Calculated properties

DFT-r2SCAN predicts that the Sr-Ir-Zn compound SrIrZn₂ (R3m) has a volume of 22 Å³/atom.

PET-OMat-S (machine-learned potential) gives CaMgH₂N₂ (Pnnm) an elastic Debye temperature of 663.7 K.

PET-OMat-S (machine-learned potential) predicts that MoAlB4 (Immm) has a shear modulus (Hill average) of 162.5 GPa, a Young's modulus (Hill average) of 397.2 GPa, a Poisson's ratio (Hill average) of 0.222, a longitudinal speed of sound in a polycrystal of 9.241 km/s, a transverse speed of sound in a polycrystal of 5.522 km/s and an elastic Debye temperature of 887.0 K.

DFT-HSE06 predicts that VTi₂Se₄Te₂ (C2/m) (remark: doubtful: it includes the strain energy of another functional's geometry) has a formation energy of -1.0 eV/atom.

SevenNet-l3i5 (machine-learned potential) gives CdZnAl₂In₂O₈ (Cm) a formation energy of -1.9 eV/atom.

TASK gives In3Al2P5 (I-4m2) (+2% biaxial strain in the (001) plane, other dimensions held) a computed smallest direct gap of 2.178 eV. When In3Al2P5 (alloy, P63mc) is measured, the band gap is 2.23 eV (nanostructure, 300 K, photoluminescence).

DFT-PBEsol gives LaScCuSi₂ (lanthanum scandium copper silicide) (I-4m2) a volume of 19 Å³/atom.

DFT-r2SCAN predicts that Ta₃NbV₂N₆ (tantalum niobium vanadium nitride) (P-6) has a phonon-limited resistivity at 300 K of 18 μΩ cm.